Mn4Rh4CoIr3Si4 (space group P-43m)
functional: HSE06
remark: doubtful: it includes the strain energy of another functional's geometry
formation energy from the elements: -0.8 eV per atom

Pd2PtC2 (space group C2)
functional: PET-OMat-S (machine-learned potential)
remark: without LO-TO splitting
highest optical phonon frequency at Γ: 635 cm^-1

Ru8Si (space group I4/mmm), -1.2% uniaxial deformation along [110]
functional: r²SCAN
lattice parameter a: 7.986 Å
c: 3.788 Å
density: 11.50 g/cm3
average nearest-neighbor distance: 2.609 Å
shortest center-to-vertex distance in the Ru coordination polyhedron: 2.593 Å
longest center-to-vertex distance in the Ru coordination polyhedron: 2.726 Å

Sr2PtAuGa12 (space group I4/mmm)
functional: r²SCAN
average DOS within approximately ±0.4 eV of the Fermi level: 0.264 states/eV per atom

Ba2MoWO6 (space group Fm-3m)
functional: BLYP
remark: doubtful: it includes the strain energy of another functional's geometry
formation energy from the elements: -2.6 eV per atom

ordered Hf0.5Zr0.5V2 (space group Cm)
functional: r²SCAN
mean atomic volume: 16 Å^3/atom

C11H17NO3 (space group P1), at 4 GPa
functional: rVV10
mean atomic volume: 7 Å^3/atom
experiment: C11H17NO3 (P1) at ambient pressure: volume = 8.79 Å³/atom (150 K, diffraction)

Mg2Co2Ge (space group P4/mbm)
functional: LDA
remark: doubtful: it includes the strain energy of another functional's geometry
formation energy from the elements: -0.2 eV per atom

Pd7Ge2Si2 (space group P3m1)
functional: SevenNet-l3i5 (machine-learned potential)
remark: doubtful: it relaxed to a cell whose proportions differ from the given one's by over 8%
mean atomic volume: 16 Å^3/atom

Pt2Sn5 (space group R-3m)
functional: HSE06
mean atomic volume: 24 Å^3/atom

Ba2Li6In (space group P-3m1), +1.5% uniaxial deformation along [0001]
functional: r2SCAN+D3(BJ)-ATM
mean atomic volume: 29 Å^3/atom

tungsten thiotetrabromide (space group P-1), pressure: 2 GPa
functional: LDA
remark: doubtful
directional harmonic mean hole mass ⟨1/m_h*⟩⁻¹: 1.347 m₀

BaPd2Sb2 (space group I4/mmm), +2.4% uniaxial deformation along [100]
functional: r²SCAN
c: 11.02 Å
density: 7.810 g/cm3
average nearest-neighbor distance: 2.870 Å
shortest center-to-vertex distance in the Pd coordination polyhedron: 2.686 Å
longest center-to-vertex distance in the Pd coordination polyhedron: 2.718 Å
mean ε_trans: -0.670 %
experiment: unstrained BaPd2Sb2 (ThCr2Si2 type, I4/mmm): a = 4.725, c = 10.772 Å

Ta2TiVC3 (space group Cm)
functional: PBEsol
calculated band gap E_g: 0.0 eV

MgPt5Al2 (space group I4/mmm)
functional: r²SCAN
formation energy from the elements: -0.9 eV per atom

La2MnAlO6 (space group P4/mmm)
functional: PBEsol
remark: doubtful
isotropic shear modulus μ (Hill approximation): 105.3 GPa
Hill-averaged Young's modulus: 268.8 GPa
C11: 355.2 GPa
C12: 141.0 GPa
C13: 118.7 GPa
C33: 339.9 GPa

NiAs-type zirconium monotelluride
functional: rMS-RPBEl
average DOS within approximately ±0.2 eV of the Fermi level: 0.312 states/eV per atom
ΔE (vs. P-6m2 phase): 57.85 meV per atom

MnRu4Si3 (space group I4/mmm)
functional: r²SCAN
average DOS within approximately ±0.4 eV of the Fermi level: 0.358 states/eV per atom
isotropic shear modulus μ (Hill approximation): 129.1 GPa
Hill-averaged Young's modulus: 333.3 GPa
maximum zone-centre vibrational frequency of the computational cell: 418.3 cm^-1
largest local magnetic moment (spin contribution): 3.509 μB
VRH Poisson's ratio: 0.290

Cu2CdS4 (space group I41/a)
functional: SevenNet-l3i5 (machine-learned potential)
remark: doubtful: it relaxed to a cell whose proportions differ from the given one's by over 8%
mean atomic volume: 19 Å^3/atom

Ni3Ag3Ga2 (space group Pmmm)
functional: PBEsol
remark: without LO-TO splitting
highest optical phonon frequency at Γ: 239 cm^-1

V3Fe2Co3 (space group Pm)
functional: PBEsol
remark: doubtful
average DOS within approximately ±0.4 eV of the Fermi level: 1.327 states/eV per atom
largest local magnetic moment (spin contribution): 1.653 μB

InGa2 (space group I4/mmm), biaxial ε_∥ = +1%, (001) plane
functional: r²SCAN
remark: doubtful: the k-mesh, or the interpolation on it, may be too coarse
ΔE vs. the undeformed cell: 1.718 meV per atom
mean biaxial stress (tension positive): 1.032 GPa

URhSb (space group F-43m)
functional: r²SCAN
average DOS within approximately ±0.2 eV of the Fermi level: 2.171 states/eV per atom
average electron speed at the Fermi level: 0.668 10⁵ m/s
spin polarization near E_F: 99.08 %
isotropic shear modulus μ (Hill approximation): 36.44 GPa
Hill-averaged Young's modulus: 99.57 GPa
C11: 195.7 GPa

ordered Rb0.5K2.5P (space group P3m1)
functional: PBEsol+D3(BJ)
remark: doubtful: the gap is so narrow that the bands may be inverted
directional harmonic mean hole mass ⟨1/m_h*⟩⁻¹: 1.546 m₀

Ti3Sn (space group Pm-3m), shear strain of +3.38% between the [110] and [001] directions
functional: PET-MAD-S 1.6 (machine-learned potential)
ΔE vs. the undeformed cell: 3.963 meV per atom
shear stress τ: 2.146 GPa

LiSmCu2P2 (space group P-3m1)
functional: BEEF-vdW
average DOS within approximately ±0.2 eV of the Fermi level: 1.373 states/eV per atom
spin polarization near E_F: 83.70 %
largest local magnetic moment (spin contribution): 5.329 μB

Ti2ZnGa3 (space group Cmmm), -1% uniaxial deformation along [100]
functional: HISS
mean atomic volume: 15 Å^3/atom

TlHF2 (space group P63/mmc)
functional: HSE06+BSE
ground-state direct-exciton binding energy: 1.283 eV
E_opt (first bright exciton): 4.288 eV
BSE refractive index at 589 nm: 1.760

Al5CoPd3Pt (space group Pmm2)
functional: HSE06
remark: doubtful
formation energy from the elements: -1.0 eV per atom

Cu5PtNi2 (space group I4/mmm)
functional: HSE06
C33: 196.8 GPa
C44: 100.3 GPa
VRH Poisson's ratio: 0.340
longitudinal wave velocity of the polycrystalline aggregate: 4.731 km/s
polycrystalline transverse sound velocity: 2.327 km/s
θ_D from elastic constants: 340.0 K

ordered Sn0.5Si0.5O2 (space group F-43m)
functional: PBEsol
electron effective mass: 0.48 m₀

PtV2S6 (space group C2/m), -1% uniaxial deformation along [010]
functional: rVV10
mean atomic volume: 18 Å^3/atom